hybrid DFT (HSE06) gives Sn2HfRuO6 in P4/mmm (on the lattice of Sn2HfZrO6) a maximum local spin moment of 1.640 Bohr magnetons.

Experiment gives unstrained ZnS (F-43m) a volume of 19.78 Å³/atom (diffraction). Stillinger-Weber (force field) predicts that zinc-blende ZnS (+3% biaxial strain in the (001) plane) has a cell volume per atom of 20.2 Å³ per atom.

RPBE+D3 predicts that trigonal AlGaN$_{2}$ in P3m1, No. 156 (P3m1 order with 50% unlike pairs) (remark: doubtful: it includes the strain energy of another functional's geometry) has an energy relative to the P3m1 ordering with 25% unlike pairs of 0.158 meV per atom.

PET-OMAD-S (machine-learned potential) gives cubic GaCdPtLi in F$\bar{4}$3m, No. 216 a Voigt–Reuss–Hill shear modulus of 21.60 GPa, a Young's modulus (Voigt–Reuss–Hill average) of 60.62 GPa, an elastic stiffness coefficient c$_{11}$ of 112.7 GPa, an elastic stiffness coefficient c$_{12}$ of 100.7 GPa, an elastic stiffness coefficient c$_{44}$ of 46.99 GPa and an isotropic Poisson ratio (VRH) of 0.404.

DFT (r2SCAN) predicts that a nanosheet of GeSb$_{2}$SeTe$_{3}$ (+1.5% biaxial strain in its plane) (remark: doubtful) has an electron affinity (EA) of 4.96 eV.

HSE06@PBE gives tetragonal Cd$_{2}$Sn$_{3}$MgO$_{6}$ in P4mm, No. 99 a calculated E$_{g}$ (direct) of 1.546 eV.

DFT-LDA predicts that hexagonal ReTiS$_{4}$ in P$\bar{6}$m2, No. 187 has a density of states within about 0.2 eV of the Fermi energy of 0.724 states/eV per atom.

DFT (PBEsol) gives rhombohedral Cu$_{2}$IrReN$_{6}$ in R$\bar{3}$, No. 148 (at 16 GPa) a density of states within about 0.2 eV of the Fermi energy of 0.550 states/eV per atom.

HSE06@PBE predicts that pyrochlore Y2Hf2O7 in Fd-3m (at 4 GPa) has a calculated E$_{g}$ (direct) of 4.876 eV.

As measured, PtS2 (P-3m1) has a volume of 18.26 Å³/atom (diffraction). GFN1-xTB (tight binding) gives trigonal PtS$_{2}$ in P$\bar{3}$m1, No. 164 a cell volume per atom of 16.1 Å³ per atom.

DFT (PBE) gives hexagonal Fe$_{3}$Li$_{2}$TeO$_{8}$ in P6$_{3}$mc, No. 186 (at 4.5 GPa) a spin polarization near E$_{F}$ of -29.35 %.

DFT (PBE) predicts that tetragonal Ti$_{2}$TaBa$_{3}$O$_{9}$ in P4/mmm, No. 123 (remark: doubtful) has a density of states within about 0.4 eV of the Fermi energy of 0.196 states/eV per atom.

DFT (PBE) gives AgCuCl2 in R-3m a calculated E$_{g}$ (direct) of 0.225 eV.

optB88-vdW gives tetragonal SnZrHf$_{2}$O$_{8}$ in I$\bar{4}$2m, No. 121 an electron band mass of 0.92 m_0.

LDA+SOC gives orthorhombic V$_{2}$Nb$_{2}$CN$_{3}$ in Imm2, No. 44 (-3% uniaxial strain along [001]) a calculated VBM–CBM gap of 0.00 eV.

DFT (PBE) gives a nanosheet of FeCl$_{3}$ (remark: not the ground state) a VBM depth below vacuum of 7.22 eV.